DFT results

At the DFT-PBEsol level, hexagonal Fe6Ge6Hf [P6/mmm] shows an electronic DOS in a window of about ±0.4 eV centered on the Fermi energy of 0.980 states/eV per atom, a spin polarization around the Fermi energy of -39.92 % and a maximum local spin moment of 1.333 Bohr magnetons. Experimentally, it has an ordered moment of 1.9 μB (for Fe, powder neutron diffraction at low temperature).

At the DFT-PBEsol level, tetragonal AgAu3Pd20 [I4/mmm] (uniaxial [110] strain of +1.6%) shows an electronic DOS in a window of about ±0.4 eV centered on the Fermi energy of 1.456 states/eV per atom, a ΔE vs. the undeformed cell of 0.931 meV atom⁻¹ and a uniaxial stress σ (positive in tension) of 1.259 GPa.

At the optB88-vdW level, hexagonal Fe6In2SbSn [P-6m2] (spin polarisation off) shows an electronic DOS in a window of about ±0.4 eV centered on the Fermi energy of 2.095 states/eV per atom.

At the OFR2 level, Mo3VSe4Te4 [Pm] (-4.5% uniaxial strain along [010]) shows an electronic DOS in a window of about ±0.4 eV centered on the Fermi energy of 0.399 states/eV per atom.

According to EV93, monoclinic Pd2Se3Te [Pc] ((010) biaxial strain, ε = +0.75%) has an electronic DOS in a window of about ±0.4 eV centered on the Fermi energy of 0.581 states/eV per atom.

At the optPBE-vdW level, tetragonal C2LaRu [P4_1] shows an electronic DOS in a window of about ±0.4 eV centered on the Fermi energy of 0.545 states/eV per atom.

At the DFT-HSE06 level, tetragonal MnPb3Ru4 [I4/mmm] shows an electronic DOS in a window of about ±0.4 eV centered on the Fermi energy of 0.369 states/eV per atom and a maximum local spin moment of 4.370 Bohr magnetons.

At the DFT-PBEsol level, pyrochlore Lu2O7V2 [Fd-3m] (P = 4 GPa) shows an electronic DOS in a window of about ±0.4 eV centered on the Fermi energy of 0.476 states/eV per atom, a spin polarization around the Fermi energy of 97.57 % and a maximum local spin moment of 0.996 Bohr magnetons. In experiments on Lu2O7V2 (Fd-3m) at ambient pressure, the ordered moment is 0.97 μB (powder, for V, 5 K, SQUID saturation moment per V).

At the DFT (LDA) level, trigonal AsGa5InN5 [P3m1] shows an electronic DOS in a window of about ±0.4 eV centered on the Fermi energy of 0.113 states/eV per atom.

At the DFT-r2SCAN level, hexagonal Fe6Ge6Mn [P6/mmm] (+2% [11-20] uniaxial strain, lateral dimensions fixed) shows an electronic DOS in a window of about ±0.4 eV centered on the Fermi energy of 0.456 states/eV per atom, a spin polarization around the Fermi energy of -19.91 %, a maximum local spin moment of 3.964 Bohr magnetons, a ΔE vs. the undeformed cell of 3.995 meV atom⁻¹ and a uniaxial stress σ (positive in tension) of 4.683 GPa.

At the DFT-PBEsol level, monoclinic Ag3CoNi2Sn6 [Pm] shows an electronic DOS in a window of about ±0.4 eV centered on the Fermi energy of 0.525 states/eV per atom.

According to MVS, triclinic AlGa2Te4 [P1] has an electronic DOS in a window of about ±0.4 eV centered on the Fermi energy of 0.198 states/eV per atom.

At the DFT-PBEsol level, URe2 [P63/mmc] shows an electronic DOS in a window of about ±0.4 eV centered on the Fermi energy of 1.737 states/eV per atom.

According to DFT-HSE06, Ga5AlN3As3 [P3m1] has an electronic DOS in a window of about ±0.4 eV centered on the Fermi energy of 0.068 states/eV per atom.

According to DFT-HSE06, trigonal O9Sr3Ta2Ti [P-3m1] (uniaxial [11-20] strain of -1.6%) has an electronic DOS in a window of about ±0.4 eV centered on the Fermi energy of 0.193 states/eV per atom, a ΔE vs. the undeformed cell of 2.362 meV atom⁻¹ and a uniaxial stress σ (positive in tension) of -3.783 GPa.

At the SOGGA level, triclinic C10H12Cl2AgN4O2 [P-1] (P = 1.5 GPa) (remark: doubtful: the average over energy may be far from the value at the Fermi level itself, and can even change the other way) shows an electronic DOS in a window of about ±0.4 eV centered on the Fermi energy of 0.087 states/eV per atom.

According to rSCAN, tetragonal As2Ta3 [P4/m] (keeping the V3As2 lattice) has an electronic DOS in a window of about ±0.4 eV centered on the Fermi energy of 0.400 states/eV per atom.

According to DFT-r2SCAN, trigonal IrO6RhSr [P-31m] has an electronic DOS in a window of about ±0.4 eV centered on the Fermi energy of 0.639 states/eV per atom, a spin polarization around the Fermi energy of 7.26 % and a maximum local spin moment of 0.508 Bohr magnetons.

At the r²SCAN+rVV10 level, orthorhombic Co6Hf2Sc3Ta [Cmmm] shows an electronic DOS in a window of about ±0.4 eV centered on the Fermi energy of 0.404 states/eV per atom, a spin polarization around the Fermi energy of 64.15 % and a maximum local spin moment of 1.258 Bohr magnetons.

According to r²SCAN+D3(BJ), Te3As4 [R-3m] (+3% uniaxial strain along [0001], other dimensions held) (remark: doubtful: the k-mesh, or the interpolation on it, may be too coarse) has an electronic DOS in a window of about ±0.4 eV centered on the Fermi energy of 0.184 states/eV per atom.

According to DFT-r2SCAN, NaLiCuF6 [P-31c] has an electronic DOS in a window of about ±0.4 eV centered on the Fermi energy of 0.314 states/eV per atom, a spin polarization around the Fermi energy of 98.05 % and a maximum local spin moment of 0.590 Bohr magnetons.

According to DFT-HSE06, orthorhombic BFe [Pnma] (udud magnetic order) has an electronic DOS in a window of about ±0.4 eV centered on the Fermi energy of 0.149 states/eV per atom and a maximum local spin moment of 2.237 Bohr magnetons. When BFe (Pnma) is measured, the ordered moment is 1.1 μB (for Fe, 4 K, magnetisation).

At the BEEF-vdW level, LaGaBi2 [P6/mmm] shows an electronic DOS in a window of about ±0.4 eV centered on the Fermi energy of 0.324 states/eV per atom.

According to DFT-PBEsol, cubic Ag6BrO5P [F-43m] has an electronic DOS in a window of about ±0.4 eV centered on the Fermi energy of 0.440 states/eV per atom.